First-principles data

Calculations on chalcopyrite MgN2Si with HSE06@PBE yield a theoretical band gap of 4.79 eV. When MgN2Si (Pna21) is measured, the band gap is 5.6 eV (X-ray emission and absorption).
With PBE0, we obtain for anatase O2Ti in No. 141 (+1% biaxial strain in the (001) plane) a theoretical lowest direct bandgap of 4.655 eV. In experiments on unstrained O2Ti (anatase, I41/amd), the smallest direct gap is 3.98 eV (experiment quoted from earlier work).
With PBE, we obtain for GaIn3Li4Se8 in No. 160 (+0.5% biaxial strain in the (0001) plane) an energy difference ΔE with respect to the unstrained lattice of 0.236 meV/atom and an average in-plane stress (tensile positive) of 0.372 GPa.
Calculations on OsRuAl4 in C2/m (+3.6% shear strain between [010] and [100]) with PBE yield an energy difference ΔE with respect to the unstrained lattice of 9.839 meV/atom and a shear component of the stress tensor of 6.252 GPa.